Simulation summary

1. CuCr2S4 [P21/m]: PBE volume 17 Å³/atom; vs experiment: CuCr2S4 (Fd-3m): volume 16.88 Å³/atom (diffraction)
2. orthorhombic AgGd4Mg2Ni2 [Cmmm]: r2SCAN volume 24 Å³/atom